First-principles data

NbCu (P4/mmm) was studied in r2SCAN+rVV10, where its average DOS within approximately ±0.2 eV of the Fermi level equals 0.835 states/eV per atom and its ⟨v_F⟩ equals 5.222 10⁵ m/s.
monoclinic PbCdSn2Se4 (P2/m) (+0.75% uniaxial strain along [100]) was studied in PBEsol, where its lowest zone-center optical phonon frequency (negative if imaginary) equals 34.96 cm-1.
galena (lead monosulfide) (Fm-3m) (+0.5% uniaxial strain along [110]) was studied in PBEsol, where its V/N equals 25.6 Å³ per atom. In the lab, unstrained PbS (Fm-3m) shows a volume of 26.15 Å³/atom (diffraction).
rhombohedral Cd6BeS7 (R3m) was studied in AM05, where its electron effective mass m* equals 0.15 m0.
Within HSE06, hexagonal ScTiB4 (P6/mmm) (1 + 1 superlattice) is found to have an average DOS within approximately ±0.4 eV of the Fermi level of 0.200 states/eV per atom.
tetragonal Mo4C3 (I4/mmm) was studied in HSE06 (remark: doubtful: it includes the strain energy of another functional's geometry), where its formation energy from the elements equals 0.01 eV atom⁻¹.
moganite (SiO2) (C2/c) (+1.5% biaxial strain in the (010) plane, other dimensions held) was studied in PBEsol, where its ε_s equals 4.5. Experimentally, unstrained SiO2 (amorphous) has a static permittivity of 3.9 (298 K).
tetragonal IrIn6 (P4/mmm) (at 3 GPa) was studied in r²SCAN, where its V/N equals 23.0 Å³ per atom.
Within HSE06, tetragonal TiNbAgAl5 (P4/mmm) (on the lattice of TiNbCuAl5) is found to have a calculated energy band gap of 0.00 eV.
Within r²SCAN, RbFeSe2 (C2/c) (+1.6% biaxial strain in the (010) plane) is found to have a magnetization M of 0.00 μB per atom.
SrCaAsBr (R3m) was studied in PET-MAD-S 1.6+D3(BJ) (machine-learned potential) (remark: without LO-TO splitting), where its highest Γ-point phonon frequency equals 209 cm-1.
Cs2HfF6 (Fm-3m) was studied in PBEsol, where its formation energy from the elements equals -3.47 eV atom⁻¹.
Within r²SCAN, orthorhombic VIrRhZn (Imm2) is found to have an a-axis lattice constant of 3.991 Å, a unit-cell edge length b of 3.993 Å, a unit-cell edge length c of 6.766 Å, a ρ of 12.68 g/cc, a mean nearest-neighbor separation of 2.616 Å and a mean nearest-neighbour (NN) distance of vanadium for a coordination number of 12 of 2.685 Å.
orthorhombic Ag3Sb (Pmmn) was studied in HISS+SOC, where its V/N equals 19.6 Å³ per atom. In the lab, it shows a volume of 19.03 Å³/atom (diffraction).
L12 MnNi3 (Pm-3m) (-1% uniaxial strain along [110]) was studied in r²SCAN, where its lowest zone-center optical phonon frequency (negative if imaginary) equals 215.7 cm-1.
Within r²SCAN, tetragonal Zr6AlSn (P4/mmm) is found to have an e-ph resistivity at 300 K (I ∥ ab) of 66.78 μΩ·cm, a phonon-limited resistivity along the c axis at 300 K of 79.99 μΩ·cm, a dimensionless electron–phonon coupling λ_el-ph of 0.724 and an electron mean free path (EMFP) at 300 K of 3.123 nm.